Simulation summary

compound & symmetry & system & method & remark & result & measured \\
\hline
barium manganese arsenide & I4/mmm, #139 & ε$_{biax}$ = +1% in the (001) plane, all other strains zero & DFT-PBEsol & - & calculated band gap 0.0 eV & unstrained BaMn2As2 (I4/mmm): band gap 0.86 eV (single crystal, infrared transmission) \\
δ-molybdenum mononitride & P6$_{3}$mc, #186 & -2% strain applied along the [0001] axis & DFT-r2SCAN & - & calculated band gap 0.0 eV & unstrained MoN (hexagonal, ordered, P63mc): band gap 0 eV (a metal, no gap) \\
AgAl & R-3m & - & WC & doubtful & mean Fermi velocity 9.191 10⁵ m/s & - \\
hexagonal tungsten trioxide & P6/mmm, #191 & - & DFT-r2SCAN & - & shear modulus (Hill average) 122.9 GPa; Young's modulus (Hill average) 304.4 GPa; energy relative to the P4/ncc structure 42.08 meV/atom; Poisson's ratio (Hill average) 0.239; longitudinal speed of sound in a polycrystal 7.452 km/s & - \\